{"formula": "In2GaSb3", "sg": "Imm2", "xc": "DFT (LDA)", "remark": "doubtful: it includes the strain energy of another functional's geometry", "formation enthalpy [eV per atom]": -0.11}
{"formula": "GaPb2Sn2 (100) surface", "sg": "P2/c", "case": "18.3 Å film", "xc": "PET-OMat-S (machine-learned potential)", "surface energy [J/m2]": 0.32}
{"formula": "Si3C", "sg": "P-4m2", "case": "neutral carbon antisite on the silicon site (CSi) (next to 2 C), under +1.2% of biaxial strain in the (001) plane, 32-atom cell", "xc": "DFT-PBEsol", "average outward displacement of the defect's nearest neighbors [Å]": -0.317, "largest displacement of a host atom [Å]": 0.317}
{"formula": "NiAl6 (11-20) surface", "sg": "R-3m", "case": "5.6 Å film", "xc": "DFT (LDA)", "remark": "doubtful: it includes the strain energy of another functional's geometry", "surface energy [J/m2]": 1.30}
{"formula": "CoPt2NiAl4", "sg": "Amm2", "case": "copper incorporated on the platinum sublattice (CuPt) (site 2 of 2), under +1.5% of biaxial strain in the (001) plane (on the ordered crystal's own axes), 25% Cu", "xc": "DFT-r2SCAN", "electronic density of states near the Fermi level (within about 0.4 eV) [states/eV per atom]": 0.326, "spin polarization near the Fermi level [%]": -9.76, "total magnetic moment per cell [Bohr magnetons]": 2.734, "largest atomic spin magnetic moment [Bohr magnetons]": 1.304}
{"formula": "hexagonal delafossite ScCuO2 (11-20) surface", "case": "6.4 Å film", "xc": "DFT-r2SCAN", "theoretical E_gap [eV]": 2.52, "measured": "bulk ScCuO2 (phase not stated): optical gap = 3.3 eV"}
{"formula": "Li4Cl3Br (010) surface", "sg": "C2/m", "case": "5.5 Å film", "xc": "DFT-PBEsol", "theoretical lowest direct bandgap [eV]": 4.377}
{"formula": "Hf2MoWO10", "sg": "Cm", "xc": "DFT-PBEsol", "density [g/cm^3]": 6.993, "mean nearest-neighbour (NN) spacing [Å]": 1.882, "lattice parameter a [Å]": 7.804, "unit-cell edge length b [Å]": 7.543, "lattice constant c [Å]": 7.072, "conventional-cell β [degrees]": 114.6}
{"formula": "HfZr4N5", "sg": "I4/m", "case": "(001) surface, 4.5 Å film", "xc": "vdW-DF-C09", "remark": "doubtful: it includes the strain energy of another functional's geometry", "surface energy [J/m2]": 2.03}
{"formula": "BiSb5Se3Te6", "sg": "P1", "case": "neutral Bi-on-Te antisite (site 3 of 6), 30-atom cell, from the pure elements", "xc": "PBE+D3(BJ)", "energy of formation [eV]": 0.43}
{"formula": "epsilon-InSe", "sg": "P-6m2", "case": "sheet, 3 layers", "xc": "DFT (LDA)", "IP [eV]": 5.54}
{"formula": "α-cristobalite SiO2", "sg": "P41212", "case": "(001) surface, 5.3 Å film", "xc": "DFT-PBE", "mean nearest-neighbour (NN) spacing [Å]": 1.587, "z_max − z_min of the slab's atomic positions [Å]": 4.473, "separation of the closest pair of atoms [Å]": 1.534}
{"formula": "Al6Sb5P", "sg": "Cm", "xc": "MACE-MPA-0+D3(BJ) (machine-learned potential)", "shear modulus (VRH average) [GPa]": 27.20, "modulus of elasticity (Hill average) [GPa]": 71.36, "largest normal-mode wavenumber at the simulation cell's Brillouin-zone center [cm⁻¹]": 377.9, "AlP–AlSb mixing energy (F-43m endmembers as reference) [meV per atom]": 28.00, "Poisson's ratio from the Hill-averaged bulk and shear moduli": 0.312, "calculated Vickers hardness (empirical relation) [GPa]": 4.107}
{"formula": "Cu2O", "sg": "Pn-3m", "case": "(111) surface, 7.5 Å film", "xc": "DFT (LDA)", "electron affinity (EA) [eV]": 4.53, "measured": "Cu2O (cuprite, Pn-3m): electron affinity = 3.3 eV (approximate)"}
{"formula": "HfTi5N6", "sg": "C2/m", "case": "(100) surface, 9.0 Å film", "xc": "MACE-MPA-0 (machine-learned potential)", "surface energy [J/m2]": 2.51}
{"formula": "InGa3P4", "sg": "R3m", "case": "neutral vacant gallium site (VGa) (site 3 of 3), 32-atom cell, from the pure elements", "xc": "PET-OMat-S+D3(BJ) (machine-learned potential)", "energy of formation [eV]": 4.26}
{"formula": "GaAl3N4", "sg": "P-43m", "case": "neutral vacant aluminum site (VAl), 32-atom cell", "xc": "DFT (LDA)", "average outward displacement of the defect's nearest neighbors [Å]": 0.208, "largest displacement of a host atom [Å]": 0.208}
{"formula": "Ti2CN", "sg": "I41/amd", "case": "phosphorus incorporated on the nitrogen sublattice (PN), 1 in 8", "xc": "MACE-MPA-0 (machine-learned potential)", "energy of substitution [eV]": 3.39}
{"formula": "C15b Laves phase MgCu4Sn", "case": "neutral magnesium antisite on the tin site (MgSn), 24-atom cell, from the pure elements", "xc": "DFT-PBEsol", "energy of formation [eV]": 0.25}
{"formula": "zinc-blende SnC (110) surface", "case": "5.4 Å film, hydrogen-capped", "xc": "HSE06@PBE", "electron affinity (EA) [eV]": 2.09}
{"formula": "β-NaFeO2-type LiInSe2 (010) surface", "case": "12.8 Å film", "xc": "PBE+D3", "remark": "doubtful: it includes the strain energy of another functional's geometry", "surface energy [J/m2]": 0.50}
{"formula": "Hf2RuNi", "sg": "P4/mmm", "xc": "MACE-MPA-0 (machine-learned potential)", "formation enthalpy [eV per atom]": -0.60}
{"formula": "Ti2TaMoSi4", "sg": "Pmm2", "xc": "DFT-r2SCAN", "electronic density of states near the Fermi level (within about 0.4 eV) [states/eV per atom]": 0.443}
{"formula": "Ta2Te", "sg": "P4/nmm", "case": "sheet, 2 layers", "xc": "DFT (LDA)", "electronic density of states near the Fermi level (within about 0.2 eV) [states/eV per atom]": 0.722}
{"formula": "Ge3SiO8", "sg": "C2", "case": "neutral silicon antisite on the germanium site (SiGe) (site 1 of 2), 24-atom cell", "xc": "HSE06@PBE", "theoretical largest eigenvalue gap in the neighborhood of the Fermi level [eV]": 5.971, "theoretical energy gap between occupied and unoccupied states [eV]": 5.971}
{"formula": "chalcopyrite ZnGeP2 (110) surface", "case": "7.8 Å film", "xc": "DFT-HSE06", "electron affinity (EA) [eV]": 4.39, "measured": "ZnGeP2 (I-42d): electron affinity = 3.5 eV"}
{"formula": "In4Te2SeS", "sg": "Pm", "xc": "PBE+D3(BJ)", "electron effective mass m* [m0]": 0.08}
{"formula": "InBi (100) surface", "sg": "P4/nmm", "case": "14.7 Å film", "xc": "WC", "remark": "doubtful: it includes the strain energy of another functional's geometry", "surface energy [J/m2]": 0.52}
{"formula": "InGaN2", "sg": "Cm", "case": "germanium incorporated on the gallium sublattice (GeGa) (site 2 of 3), 1 in 9", "xc": "r²SCAN+D3(BJ)-ATM", "theoretical largest eigenvalue gap in the neighborhood of the Fermi level [eV]": 0.675, "theoretical energy gap between occupied and unoccupied states [eV]": 0.000, "measured": "In0.5Ga0.5N (alloy, wurtzite, P63mc): band gap = 1.75 eV (film, 295 K, optical absorption)"}
{"formula": "galena (PbS)", "case": "(110) surface plane, 10.4 Å film", "xc": "DFT-r2SCAN", "IP [eV]": 4.29, "measured": "PbS (Fm-3m): ionisation energy = 5 eV (photoemission threshold)"}
{"formula": "CsCNS", "sg": "Pnma", "xc": "DFT-PBEsol", "theoretical largest eigenvalue gap in the neighborhood of the Fermi level [eV]": 4.200, "theoretical energy gap between occupied and unoccupied states [eV]": 4.200}
{"formula": "CdTiBr5Cl", "case": "nanosheet", "xc": "DFT-PBEsol", "IP [eV]": 7.03}